Simulation summary

With PBEsol, we obtain for Hf$_2$W$_7$ (space group P$\bar{3}$m1, No. 164) (-3% biaxial strain in the (0001) plane, other dimensions held) an electronic DOS in a window of about ±0.2 eV centered on the Fermi energy of 0.527 states/eV per atom, a ΔE vs. the undeformed cell of 59.56 meV/atom and an average in-plane stress (tensile positive) of -20.56 GPa.

With r²SCAN, we obtain for Cu$_2$HgPbS$_2$Te$_2$ (space group Fmm2, No. 42) (on the lattice of Cu2HgGeS2Te2) an electronic DOS in a window of about ±0.2 eV centered on the Fermi energy of 0.172 states/eV per atom.

Calculations on Nb3Sb2 (space group R-3m) with PBEsol yield a mean atomic volume of 20.8 A^3/atom.

Calculations on C$_2$N$_2$ (space group Pbca, No. 61) (at 1 GPa) with r2SCAN+D3(BJ) yield a hole effective mass (harmonic mean over directions) of 2.511 m_0.

With r2SCAN+D4, we obtain for C4H9NSe3 (space group P212121) a hole effective mass (harmonic mean over directions) of 1.317 m_0.

With PBEsol, we obtain for cubic NiO (remark: not the ground state; doubtful) a mean atomic volume of 8.7 A^3/atom. In experiments on NiO (Fm-3m), the volume is 9.12 Å³/atom (diffraction).

With HSE12, we obtain for S$_2$As$_2$O$_9$ (space group P2$_1$/c, No. 14) (at 1 GPa) (remark: doubtful: the result may have an error that comes from the set-up or the analysis) an electron effective mass m* of 1.56 m_0.

With HSE06, we obtain for Nb$_2$C (space group P$\bar{3}$m1, No. 164) (+2% biaxial strain in the (11-20) plane) a calculated electronic band gap of 0.00 eV. As measured, unstrained NbC0.5 (alloy, orthorhombic) has a band gap of 0 eV (a metal, no gap).

With r2SCAN+SOC, we obtain for Ta (space group Im$\bar{3}$m, No. 229) an electronic DOS in a window of about ±0.2 eV centered on the Fermi energy of 1.312 states/eV per atom and a ⟨v$_F$⟩ of 5.907 10⁵ m/s.

With HSE06, we obtain for La2Rh3Zn (space group R-3m) a calculated electronic band gap of 0.00 eV.

With LDA, we obtain for HfOSe (space group P4/nmm, No. 129) (-0.75% biaxial strain in the (110) plane) a calculated minimum direct band gap of 0.760 eV.

With PBEsol, we obtain for rock-salt KBr (space group Fm$\bar{3}$m, No. 225) (+1.5% uniaxial strain along [111]) a ΔE vs. the undeformed cell of 0.314 meV/atom and a σ (uniaxial, tension positive) of 0.211 GPa.

Calculations on Ba$_3$Ta$_2$CrO$_9$ (space group P$\bar{3}$m1, No. 164) (+1% uniaxial strain along [0001]) with HSE06 yield a calculated electronic band gap of 0.00 eV.

Calculations on Ta$_2$RuCo$_3$Ni$_2$ (space group Cmmm, No. 65) with vdW-DF-cx yield an electronic DOS in a window of about ±0.2 eV centered on the Fermi energy of 0.776 states/eV per atom, a DOS spin polarization near E$_F$ of -25.06 % and a largest local magnetic moment (spin contribution) of 0.657 μ_B.

With PET-OMAD-S (machine-learned potential), we obtain for MgCd$_2$Hg$_2$Se$_5$ (space group I$\bar{4}$m2, No. 119) (+0.8% biaxial strain in the (001) plane) a mean atomic volume of 28.1 A^3/atom.

Calculations on C6H3F5O3Se (space group P-1) with HSE06+D3(BJ) yield a calculated electronic band gap of 4.75 eV.

Calculations on AmOCl (space group P4/nmm, No. 129) (+2.25% uniaxial strain along [110], other dimensions held) with PBEsol (remark: doubtful) yield an electronic DOS in a window of about ±0.2 eV centered on the Fermi energy of 1.573 states/eV per atom and a DOS spin polarization near E$_F$ of 100 %.

Calculations on BaCo$_6$As$_2$ (space group P4/mmm, No. 123) (+2.4% biaxial strain in the (001) plane) with PBEsol yield an electronic DOS in a window of about ±0.2 eV centered on the Fermi energy of 1.069 states/eV per atom, a DOS spin polarization near E$_F$ of -33.68 %, a largest local magnetic moment (spin contribution) of 1.779 μ_B and an average in-plane stress (tensile positive) of 1.336 GPa.

With PBEsol, we obtain for Sn$_3$CdS$_4$ (space group P$\bar{4}$3m, No. 215) a lowest q = 0 optical phonon frequency ν$_{opt}$ (minus sign if imaginary) of -113.3 1/cm, an optical absorption threshold at 10 per micron of 1.458 eV, a R(589 nm) of 28.84 %, a RI at 589 nm of 2.867, a k at 589 nm of 1.079 and a RI at 193 nm of 1.014.

Calculations on NiAuPd$_3$Al (space group P$\bar{6}$m2, No. 187) with r²SCAN yield a mean atomic volume of 14.8 A^3/atom.

Calculations on Ta$_2$Si$_3$ (space group C2/m, No. 12) with PBEsol yield an electronic DOS in a window of about ±0.2 eV centered on the Fermi energy of 0.233 states/eV per atom.

With HSE06, we obtain for ordered Si$_{0.5}$Ge$_{0.5}$S$_2$ (space group I$\bar{4}$, No. 82) (-3% biaxial strain in the (100) plane) a mean atomic volume of 22.4 A^3/atom.

With Stillinger-Weber (force field), we obtain for Zn3HgSe2Te2 (space group Amm2) a mean atomic volume of 26.8 A^3/atom.

With HSE06, we obtain for Ta3AgAu (space group Cm) (remark: doubtful: it includes the strain energy of another functional's geometry) a configurational energy (I4mm ordering taken as zero) of -2.510 meV/atom.

Calculations on SrAgIn (space group P-62m) with PBEsol yield an elastic stiffness coefficient c$_{33}$ of 70.67 GPa, an elastic stiffness coefficient c$_{44}$ of 29.84 GPa, a Poisson's ratio from the Hill-averaged bulk and shear moduli of 0.282, a speed of sound (longitudinal, polycrystalline) of 3.403 km/s, a transverse wave speed c$_T$ in a polycrystalline solid of 1.875 km/s and a Debye temperature from elastic constants of 209.7 K.

With rVV10, we obtain for C4O6 (space group P21/c) an enthalpy of formation of -0.80 eV atom⁻¹.

With EAM (force field), we obtain for ZrCo$_5$ (space group Cmmm, No. 65) a mean atomic volume of 12.6 A^3/atom.

Calculations on In$_7$GaP$_5$Sb$_3$ (space group R3m, No. 160) (+1.5% biaxial strain in the (0001) plane) with MACE-MPA-0+D3(BJ) (machine-learned potential) yield a ΔE vs. the undeformed cell of 4.136 meV/atom and an average in-plane stress (tensile positive) of 1.545 GPa.

With PBEsol, we obtain for NdBiSbO$_4$I (space group I4/mmm, No. 139) a cell parameter a of 5.510 Å, a c-axis length of 18.84 Å, a calculated density of 7.730 g/cm³ and an average nearest-neighbor distance ⟨d$_{NN}$⟩ of 2.360 Å.

With r2SCAN-L, we obtain for Sr5Ca (space group P4/mmm) a calculated electronic band gap of 0.00 eV.

Calculations on 2H-CuAlO$_2$ with rigid-ion Morse (force field) yield a mean atomic volume of 9.8 A^3/atom. In experiments on it, the volume is 9.99 Å³/atom (diffraction).

With PBEsol, we obtain for HfRh$_5$ (space group Cmmm, No. 65) a mean atomic volume of 14.4 A^3/atom.